Simulation summary

hybrid DFT (HSE06) run on glaserite-type K3Na(SeO4)2 (space group P-3m1) finished: average volume per atom = 16.3 A^3/atom [experiment: volume 16.29 Å³/atom (diffraction)]
a learned potential run on Mn₄Li₃O₇ (space group #146), pair: Li Mn finished: minimum energy cost of exchanging two atoms (MLIP) = 0.23 eV, E(lowest other small-cell ordering) − E(this ordering) by MLIP = -14 meV/atom
DFT-PBEsol run on zinc phosphorus trisulfide (space group #12) finished: formation enthalpy = -0.44 eV per atom
r2SCAN+rVV10 run on Mg₂BC₃N₃ (space group #156) finished: formation enthalpy = -0.02 eV per atom
DFT-PBE run on magnesium silicide (space group #157) finished: density = 2.25 g/cm3, E_coh = 2.52 eV per atom, density of states at the Fermi energy = 0.32 per eV per atom [experiment: Mg2Si (cubic, Fm-3m): density 1.94 g/cm³ (298 K)]
DFT (r2SCAN) run on Ta₆Ti₃C₇Br₂ (space group #156) finished: formation enthalpy = -0.89 eV per atom
hybrid DFT (HSE06) run on Tl4HgSeS2 (space group C2/m) finished: calculated band gap = 0.13 eV
the learned potential PET-MAD, at its own relaxed structure and not DFT's run on Al₇Pt₆Sc₂ (space group #148) finished: MLIP-relaxed volume = 17.09 A^3/atom, MLIP formation energy (MLIP-relaxed structures) = -1.095 eV per atom, energy relative to competing phases from a machine-learning potential at its own optimized geometries = 67 meV/atom
DFT (r2SCAN) run on Pb₇Co₁₄Zr₁₃Te₆ (space group #146) finished: net magnetization = 0.00 μ_B/atom
r2SCAN+rVV10 run on trirutile manganese antimonate finished: average volume per atom = 11.6 A^3/atom [experiment: MnSb2O6 (P321): volume 11.75 Å³/atom (diffraction)]
DFT (r2SCAN) run on FeMnV₂ (space group #225) finished: net magnetization = 0.25 μ_B/atom
DFT (r2SCAN) run on MgBa₂F₆ (space group #139) finished: average volume per atom = 14.8 A^3/atom
DFT (r2SCAN) run on VTiSi (space group #129) finished: average volume per atom = 14.4 A^3/atom
DFT (r2SCAN) run on Fe₄LiP (space group #97) finished: density = 6.39 g/cm3, E_coh = 3.99 eV per atom, density of states at the Fermi energy = 0.349 per eV per atom
r2SCAN+U run on FeBa₄O₅ (space group #1) finished: formation enthalpy = -2.52 eV per atom
DFT (r2SCAN) run on Re4OsPd3 (space group P-6m2) finished: average volume per atom = 14.6 A^3/atom
DFT-PBE run on thiospinel FeCo₂S₄, no spin finished: density = 5.00 g/cm3, E_coh = 4.30 eV per atom, density of states at the Fermi energy = 0.63 per eV per atom
r2SCAN+U run on FeB₃O₆ (space group #194) finished: net magnetization = 0.00 μ_B/atom
r2SCAN+U+rVV10 run on TiAgCl₆ (space group #2) finished: net magnetization = 0.00 μ_B/atom
DFT-PBE run on ReCo3B2 (space group P6/mmm) finished: net magnetization = 0.00 μ_B/atom
r2SCAN+U run on NbMnBa₃O₇ (space group #107) (remark: the magnetic order is undecided) finished: net magnetization = 0.33 μ_B/atom
hybrid DFT (HSE06) run on GaMg₂LiS₄ (space group #121) finished: calculated minimum direct band gap = 4.37 eV
DFT (r2SCAN) run on BeLa₃O (space group #221) finished: calculated band gap = 0.00 eV
DFT (r2SCAN) run on AlCo₃Mn₂Th₃ (space group #38) finished: density = 9.89 g/cm3, E_coh = 4.90 eV per atom, density of states at the Fermi energy = 0.64 per eV per atom